First-principles data

BCo2 (No. 140), (001) in-plane biaxial strain of -0.8% by AM05+SOC → electronic DOS in a window of about ±0.2 eV centered on the Fermi energy 1.028 states/eV per atom, maximum local spin moment 0.978 μB, maximum absolute local orbital moment 0.035 μB; vs observed: unstrained BCo2 (tetragonal CuAl2-type, I4/mcm): ordered moment = 0.8 μB (for Co)
ordered Si0.5Sn0.5 (No. 187), (0001) in-plane biaxial strain of +1% by PET-OMAD-S (machine-learned potential) → directionally averaged lattice thermal conductivity κL at 300 K 32.64 W/mK, κL (⊥ c, 300 K) 34.64 W/mK, κL along the c axis at 300 K 28.64 W/mK, directionally averaged lattice thermal conductivity at 300 K without isotope scattering 37.43 W/mK
CaFeOS (No. 4) by PBEsol+DMFT → largest lasting magnetic moment of any d shell in the paramagnetic regime 3.770 μB, largest instantaneous d-electron local moment 3.803 μB
ordered In0.6Al0.4P0.2Sb0.8 (No. 160) by DFT-r2SCAN (remark: without LO-TO splitting) → highest optical phonon frequency at Γ 415 1/cm
Hf2TiMnAl3 (P6mm) by WC → magnetization M 0.25 Bohr magnetons per atom
F2O6P2Te (No. 147) by HSE06+D3 → lowest Γ-point phonon frequency excluding acoustic modes (imaginary reported as negative) 23.53 1/cm
cubic CaF2, (110) in-plane biaxial strain of +2% by DFT-r2SCAN → mass density 3.149 g/cc, mean distance to the closest neighbouring atom 2.353 angstrom, shortest center-to-vertex distance in the Ca coordination polyhedron 2.353 angstrom, longest Ca bond length in the first coordination shell 2.395 angstrom, out-of-plane strain ε⊥ for the (110) orientation -1.647 %; vs observed: unstrained CaF2 (CaF2 type, Fm-3m): density = 3.18 g/cm³
S3Sb2 (No. 14), (010) in-plane biaxial strain of +0.8% by HISS+SOC → theoretical band gap Eg 2.56 eV; vs observed: unstrained S3Sb2 (Pnma): band gap = 1.7 eV (0 K)
CSc2 (No. 227) by r2SCAN+SOC → electronic DOS in a window of about ±0.4 eV centered on the Fermi energy 0.650 states/eV per atom
AsNbP (No. 12) by DFT-PBEsol → V/N 16.8 Å^3/atom
3R-MoSSe (R3m), at 2 GPa by PET-OMat-S+D3(BJ) (machine-learned potential) → V/N 17.8 Å^3/atom
Cl4CuSc (No. 82) by GW (G0W0@HSE06) → theoretical band gap Eg 5.17 eV